First-principles data

Compound; Symmetry; Theory; Shear modulus [GPa]; Young's modulus [GPa]; experiment
L12 Co3Ta; -; r²SCAN; 91; 244; -
orthorhombic FeMnO3; No. 73; r2SCAN+U; 81; 212; -
orthorhombic Sc5Si2Te; No. 63; r2SCAN+rVV10; 62; 150; -
orthorhombic Cl4Na2Sr; No. 63; r²SCAN; 14; 36; -
orthorhombic HfSiO4 (hafnium orthosilicate); No. 65; r²SCAN; 143; 365; HfSiO4 (I41/amd): Young's modulus = 297 GPa (powder, nanoindentation)
tetragonal La2Se4Sr; No. 122; r²SCAN; 31; 80; -
beta-Sr2SiO4; P21/c; r²SCAN; 50; 127; -
hexagonal Pt3Sr7; No. 186; r²SCAN; 10; 28; -
perovskite CrO3Tl; -; r2SCAN+U; 90; 234; -
orthorhombic Ta3Ti; No. 38; r²SCAN; 53; 146; -
pyrochlore lutetium stannate; -; r²SCAN; 105; 267; -
cubic Ba2MgMoO6; No. 225; r2SCAN+rVV10; 86; 213; -